DFT results

When monoclinic In2PbBr4 (space group C2/m) is calculated with r²SCAN+rVV10 shifted to the HSE06 gap, the long-wavelength refractive index is 2.49, the optical permittivity ε_opt is 6.21, the refractive index at 589 nm is 2.73, the optical birefringence (λ → ∞) is 0.330, the double refraction for 589 nm light is 0.402 and the lowest photon energy with direct absorption coefficient α_dir ≥ 1 μm⁻¹ is 1.47 eV.
When triclinic CaAs2S4 (space group P1) is calculated with r²SCAN+rVV10 shifted to the HSE06 gap, the long-wavelength refractive index is 2.76, the optical permittivity ε_opt is 7.63, the refractive index at 589 nm is 3.23, the optical birefringence (λ → ∞) is 0.456, the double refraction for 589 nm light is 0.942 and the lowest photon energy with direct absorption coefficient α_dir ≥ 1 μm⁻¹ is 1.99 eV.
We ran r²SCAN shifted to the HSE06 gap on orthorhombic PtLi2TeO6 (space group Pnn2) and found that its long-wavelength refractive index is 2.14, its optical permittivity ε_opt is 4.57, its refractive index at 589 nm is 2.20, its optical birefringence (λ → ∞) is 0.189, its double refraction for 589 nm light is 0.209 and its νd is 22.
In the lab, CoCO3 (R-3c) shows a refractive index of 1.6 (at 589 nm, along c) and a size of the birefringence of 0.254 (sphaerocobaltite). When calcite-type CoCO3 is calculated with r²SCAN+U shifted to the HSE06 gap, the long-wavelength refractive index is 1.80, the optical permittivity ε_opt is 3.25, the refractive index at 589 nm is 1.83, the optical birefringence (λ → ∞) is 0.216, the double refraction for 589 nm light is 0.229 and the νd is 47.